[SevenNet-0 (machine-learned potential)] tetragonal ZrTiCN [P4/mmm, No. 123], +3% strain along [100], no Poisson relaxation (remark: without LO-TO splitting): highest optical phonon frequency at Γ = 511 cm-1
[GGA-PBE] orthorhombic ZnCd4S5 [Imm2, No. 44]: volumetric mass density = 4.533 g/cm3, average nearest-neighbor distance = 2.483 Å, a = 4.108 Å, unit cell dimension b = 20.64 Å, c-axis length = 5.836 Å, mean S-site bond distance (CN = 4) = 2.526 Å
[GGA-PBEsol] tetragonal FeMnSr2O6 [P4/mmm, No. 123], (001) plane strained biaxially by -0.75%: strain perpendicular to the (001) plane = 0.536 %
[rSCAN] cubic TiScLa2O6 [Fm-3m, No. 225] (remark: doubtful: it includes the strain energy of another functional's geometry): ΔHf = -3.61 eV per atom
[GGA-PBE] monoclinic SnHfSr2O6 [C2/m, No. 12]: shear modulus (VRH average) = 75.09 GPa, E_Hill = 192.6 GPa, Poisson's ratio (Hill) = 0.282, longitudinal wave velocity of the polycrystalline aggregate = 6.059 km/s, S-wave velocity of the polycrystalline material = 3.337 km/s
[WC] trigonal Cd4SSeTe2 [P3m1, No. 156], (0001) plane strained biaxially by -1.5%: E(ε) − E(0) = 4.183 meV per atom, average of the two in-plane principal stresses (tension taken as positive) = -1.129 GPa
[PBE+D2] orthorhombic SbI4 [Imma, No. 74]: calculated electronic band gap = 0.00 eV
[PBE+D3] trigonal Ga3InSe4 [P3m1, No. 156] (remark: doubtful: it includes the strain energy of another functional's geometry): ΔHf = -0.57 eV per atom
[GGA-PBEsol] monoclinic NbZr4HfN6 [Cm, No. 8]: DOS near EF (about ±0.4 eV) = 0.345 states/eV per atom
[GGA-PBE] wurtzite GaN [P63mc, No. 186], (0001) plane strained biaxially by -0.75%: strain perpendicular to the (0001) plane = 0.339 %
[GGA-PBE] trigonal Mg2Cd4S5Te [P3m1, No. 156] (remark: without LO-TO splitting): highest optical phonon frequency at Γ = 373 cm-1
[LDA] trigonal WNb4CN4 [P3m1, No. 156]: average volume per atom = 10.6 Å³/atom
[SevenNet-l3i5 (machine-learned potential)] tetragonal In2Mn3Re3C2 [P4mm, No. 99], (110) plane strained biaxially by -0.5% (remark: not the ground state): E(ε) − E(0) = 0.642 meV per atom, average of the two in-plane principal stresses (tension taken as positive) = -1.519 GPa
[GGA-PBEsol] monoclinic InGa2BAs4 [Pm, No. 6]: calculated electronic band gap = 0.00 eV
[GGA-PBEsol] RbBiSe2 [R-3m]: calculated minimum vertical band gap = 1.383 eV
[r²SCAN] tetragonal SnTiCa2O6 [P4/mmm, No. 123] (remark: doubtful): hole effective mass (harmonic mean over directions) = 1.164 m0
[PBE+rVV10L] ZrTaSi4 [F222]: calculated electronic band gap = 0.00 eV
[LDA] hexagonal ZnSe: calculated minimum vertical band gap = 1.255 eV [measured: band gap 2.79 eV (wurtzite, 300 K, direct, light polarized normal to c, photoconductivity)]
[MACE-MPA-0 (machine-learned potential)] KFe2Hg9 [P6/mmm]: shear modulus (VRH average) = 7.74 GPa, E_Hill = 21.20 GPa, elastic stiffness coefficient c11 = 44.46 GPa, elastic stiffness coefficient c12 = 35.19 GPa, elastic stiffness coefficient c13 = 17.93 GPa, elastic stiffness coefficient c33 = 28.82 GPa
[MACE-MPA-0 (machine-learned potential)] NbAg [Cmmm] (remark: doubtful: it relaxed to a cell whose proportions differ from the given one's by over 8%): average volume per atom = 17.8 Å³/atom
[r²SCAN] tetragonal Al4Cu15 [P4/mmm, No. 123], (001) plane strained biaxially by -3%: strain perpendicular to the (001) plane = 4.054 %
[GGA-PBE] L12 PtFe3 [Pm-3m, No. 221]: net magnetic moment μ = 2.14 μB per atom [measured: saturation moment per atom 2.15 μB]
[GGA-PBEsol] FeTaS4 [Cmmm]: net magnetic moment μ = 0.00 μB per atom
[GGA-PBE] trigonal NbTaSc2N4 [P3m1, No. 156], under 2.5 GPa pressure: relative volume change = -0.934 %
[GGA-PBEsol] trigonal AlGaInSb3 [P3m1, No. 156], uniaxial strain ∥ [1-100]: +0.75%: E(ε) − E(0) = 0.309 meV per atom, σ_uniaxial (tensile > 0) = 0.469 GPa
[GGA-PBE] orthorhombic In4AgNi6Pd [Pmm2, No. 25], (001) plane strained biaxially by +0.75%: a = 4.465 Å, unit cell dimension b = 5.224 Å, c-axis length = 8.810 Å, volumetric mass density = 8.287 g/cm3, average nearest-neighbor distance = 2.570 Å, shortest In nearest-neighbour distance = 2.579 Å
[PBE+U] La2RuVO6 [P4/mmm]: net magnetic moment μ = 0.10 μB per atom
[r²SCANh] orthorhombic InSc3N4 [Cmmm, No. 65]: calculated minimum vertical band gap = 1.797 eV
[GGA-PBEsol] GeBiSbTe4, two-dimensional crystal, -1.5% uniaxial strain along the shortest lattice vector: a = 4.164 Å, unit cell dimension b = 7.360 Å, average nearest-neighbor distance = 2.947 Å, vertical height h between the lowest and highest atoms = 11.10 Å, shortest Te nearest-neighbour distance = 2.790 Å, maximum distance from Te to its first-shell neighbors = 3.216 Å
[r²SCAN0] wurtzite CdSe, under 2 GPa pressure: calculated minimum vertical band gap = 2.781 eV [measured: CdSe (hexagonal, P63mc) at ambient pressure: band gap 1.7 eV]
[r²SCAN] orthorhombic Ti2PbSrO6 [Pmm2, No. 25] (remark: doubtful: it includes the strain energy of another functional's geometry): ΔHf = -2.96 eV per atom
[GGA-PBEsol] Sn5C4Ge [R3m]: volumetric mass density = 6.556 g/cm3, average nearest-neighbor distance = 2.233 Å, a = 3.522 Å, c-axis length = 50.53 Å, mean radius of the first coordination shell around the tin site = 2.173 Å